PET-OMat-S (machine-learned potential) predicts that Ag4VO4 (space group I-4, no. 82) (+0.5% biaxial strain in the (100) plane) has a strain energy per atom of 0.218 meV per atom and a mean in-plane stress (negative in compression) of 0.435 GPa.
PBEsol gives In2GaAlP4 (space group P-4m2, no. 115) a calculated E_g^dir of 1.250 eV.
PET-MAD-S 1.6 (machine-learned potential) gives Pb2HfTiO6 (space group Pmm2) (-1% biaxial strain in the (001) plane) an average volume per atom of 14 Å3/atom.
PBE predicts that SnS (space group P63mc, no. 186) has a calculated E_g^dir of 0.741 eV. When SnS (orthorhombic, Pnma) is measured, the smallest direct gap is 1.3 eV (bulk).
LDA gives SiGe (space group Pmma) (-1% biaxial strain in the (100) plane) a strain energy per atom of 2.582 meV per atom and a mean in-plane stress (negative in compression) of -2.031 GPa.
PBEsol gives monoclinic Na2CO3 (+2% uniaxial strain along [001]) a cell length a of 8.814 angstrom, a unit cell dimension b of 5.272 angstrom, a unit cell dimension c of 6.134 angstrom, a density of 2.532 g/cc, an average distance from each atom to its closest neighbor of 1.678 angstrom and a minimum distance from C to its nearest neighbors of 1.296 angstrom. In the lab, Na2CO3 (C2/m) shows a = 8.92, b = 5.245, c = 6.05 Å (single crystal, 295 K, single-crystal X-ray diffraction, on the paper's own axes). In the lab, unstrained Na2CO3 (C2/m) shows a density of 2.54 g/cm³ (298 K).
HSEsol predicts that SbNbO4 (space group Cmmm) (at 8 GPa) (remark: doubtful: the step to a band edge, which was taken from another method's bands, may not hold here) has a calculated E_gap of 0.6 eV. In experiments on SbNbO4 (Pna21) at ambient pressure, the band gap is 3.12 eV (powder).
PBEsol gives K2PdC2 (space group P-3m1, no. 164) an ε(0) of 11.
PET-OMat-S (machine-learned potential) predicts that ZrNbN2 (space group P-6m2, no. 187) has an average volume per atom of 13 Å3/atom.
GFN1-xTB (tight binding) gives W2SSe3 (space group P-3m1, no. 164) (at 0.5 GPa) an average volume per atom of 18 Å3/atom.
revPBE+D3(BJ) gives Hg2BiCl (space group R3m) a formation enthalpy of -0.1 eV/atom.
PBE+D3 gives rock-salt CsF (space group Fm-3m, no. 225) an average volume per atom of 29 Å3/atom. In the lab, CsF (Fm-3m) shows a volume of 27.11 Å³/atom (diffraction).